According to SevenNet-l3i5 (machine-learned potential), ScPd7Ge2 (I4/mmm) has a wavenumber of the lowest-lying optical phonon at the Brillouin zone centre (negative if imaginary) of 66.13 cm⁻¹.
In experiments on SrH4N2 (I41/amd), the volume is 11.58 Å³/atom (diffraction). According to DFT-HSE06, SrH4N2 (I41/amd) has a volume of 12 Å³/atom.
According to DFT-HSE06, an In_Sn center (site 1 of 2) in Sn2GeSi11 (Cm) (substitution level 1/6) (remark: doubtful) has a total magnetic moment per cell of 0.000 μ_B and a largest atomic spin magnetic moment of 0.000 μ_B.
At the r²SCAN+SOC level, an Al_Ga center in V6PtGa (Pm-3) (substitution level 1/4) shows an energy of substitution of 0.1 eV.
According to r²SCAN+rVV10, the YTi2Co3 (110) surface (P4/mmm) (10.5 Å slab) has a work function of 3.8 eV.
At the HISS level, the RbK3Na2As2 (11-20) surface (P3m1) (5.3 Å slab) shows a calculated lowest direct band-gap energy E_dir of 0.683 eV.
At the DFT-PBEsol level, the Ir3Zn2 (10-11) surface (R-3m) (9.4 Å slab) shows a work function of 5.0 eV.
According to r²SCAN+SOC, Hf3Nb6Al5Hg (Pmc21) (dopants on mutually distant sites) (remark: doubtful: it includes the strain energy of another functional's geometry) has a defect pairing energy (negative when pairing is favourable) of -0.029 eV.
At the r²SCAN+D3(BJ) level, a neutral v_As center (site 2 of 3) in In4PAs3 (Pmn21) (supercell size: 32 atoms, reference: pure elements) (remark: doubtful: it includes the strain energy of another functional's geometry) shows a formation energy E_f of 2.8 eV.
According to vdW-DF3-opt2, Cu4BeZnGe2Se6Te2 (Pm) (remark: doubtful: it includes the strain energy of another functional's geometry) has an E_f of -0.3 eV atom⁻¹.
At the rVV10 level, a sheet of GeBiTe3 (P-31m) (layer number N = 1) shows a CBM effective mass of 0.11 m_e.
According to DFT-r2SCAN, Ni substituting for Cr in CrFeAs (P-62m) (1 in 9) (remark: not the ground state) has a density of electronic states g(E) within roughly 0.4 eV on either side of the Fermi level of 0.879 states/eV per atom, a spin polarization near the Fermi level of 3.99 %, a total magnetic moment per cell of 34.77 μ_B and a largest atomic spin magnetic moment of 2.818 μ_B.
At the DFT (LDA) level, VMoIr6 (P-6m2) shows a density of electronic states g(E) within roughly 0.4 eV on either side of the Fermi level of 0.559 states/eV per atom.
As measured, Ta (P-421m) has a volume of 18.41 Å³/atom (diffraction). At the optB88-vdW level, Ta (Fd-3m) shows a volume of 19 Å³/atom.
According to HSE03, a neutral Nb_Mo center in TaNb6MoC4 (P3m1) (48-atom supercell) has a density of electronic states g(E) within roughly 0.4 eV on either side of the Fermi level of 0.312 states/eV per atom.
At the N12 level, a Sn_Ta center in monoclinic LaTaO4 (P21/c) (doped with 12.5% tin) shows a calculated widest gap in the density of states around EF of 3.162 eV and a calculated highest occupied to lowest unoccupied eigenvalue gap of 0.264 eV.
At the DFT (LDA) level, a neutral Ag_K center in K2AgCoH6 (P-3m1) (30-atom supercell) shows a calculated widest gap in the density of states around EF of 1.382 eV and a calculated highest occupied to lowest unoccupied eigenvalue gap of 1.382 eV.
According to PBEsol+DMFT, Nb substituting for Bi (site 1 of 3) in nevskite (BiSe) (P-3m1) (1 in 18) has a largest long-lived d-shell local moment in the paramagnetic state of 2.382 μ_B and a largest instantaneous d-shell magnetic moment of 2.716 μ_B.
According to DFT-PBEsol, a neutral v_Mo center in Mo3Co2N (P4132) (24-atom supercell) has a density of electronic states g(E) within roughly 0.4 eV on either side of the Fermi level of 0.994 states/eV per atom, a spin polarization near the Fermi level of -25.65 %, a total magnetic moment per cell of 7.314 μ_B and a largest atomic spin magnetic moment of 1.252 μ_B.
According to DFT-r2SCAN, post-perovskite MgGeO3 (Cmcm) has an a-axis length of 2.809 Å, a cell length b of 9.342 Å and a c-axis lattice parameter of 6.931 Å.
According to DFT-PBEsol, a neutral v_Cu center in CuCrO4 (C2/c) (36-atom supercell) (remark: doubtful: the average over energy may be far from the value at the Fermi level itself, and can even change the other way) has a density of electronic states g(E) within roughly 0.4 eV on either side of the Fermi level of 0.253 states/eV per atom.
According to HSE12s, the KHfO3 (001) surface (C2/c) (8.3 Å slab) has an ionization potential of 6.7 eV.
According to vdW-DF3-opt1, a neutral Rh_Ga center (site 3 of 3) in Sr2Rh3CuGa4 (P-4m2) (30-atom supercell) has a density of electronic states g(E) within roughly 0.4 eV on either side of the Fermi level of 0.555 states/eV per atom.
At the HSEsol level, a neutral La vacancy in LaNiGe (P63/mmc) (24-atom cell) shows a density of electronic states g(E) within roughly 0.4 eV on either side of the Fermi level of 0.698 states/eV per atom.
At the DFT-HSE06 level, the BaCoSi2 (100) surface (Pmmn) (7.7 Å slab) (remark: doubtful: it includes the strain energy of another functional's geometry) shows a surface formation energy of 1.1 J/m^2.
At the DFT-PBEsol level, MoAl (P4/nmm) shows a bulk modulus of 175 GPa.
According to r²SCAN+D3(BJ), Sn2PtS6 (R-3) has a calculated lowest direct band-gap energy E_dir of 2.038 eV.
At the DFT-PBEsol level, Pt substituting for Ni in PdNi2Ge4 (R-3m) (1 in 8) shows a density of electronic states g(E) within roughly 0.4 eV on either side of the Fermi level of 0.357 states/eV per atom.
At the DFT-PBEsol level, a (001) film of Au3Ag6In2 (~10 Å thick, indexed on the ordered crystal's axes, outermost Ag replaced by Bi) (remark: doubtful) shows a work function of 3.9 eV.
According to DFT-PBEsol, YAu8Al2 (C2/m) has a volume of 18 Å³/atom.
At the r²SCAN+rVV10 level, Pb substituting for Li (site 1 of 2) in Li2ZnSnSe4 (Pc) (1 in 8) shows a total magnetic moment per cell of 1 μ_B and a largest atomic spin magnetic moment of 0.166 μ_B.
At the DFT-r2SCAN level, a neutral v_Ge center in Co3Ga2Ge (Cmmm) (24-atom supercell) (remark: doubtful: the cell isn't fully relaxed) shows a density of electronic states g(E) within roughly 0.4 eV on either side of the Fermi level of 0.502 states/eV per atom, a spin polarization near the Fermi level of 20.31 %, a total magnetic moment per cell of 4.392 μ_B and a largest atomic spin magnetic moment of 0.676 μ_B.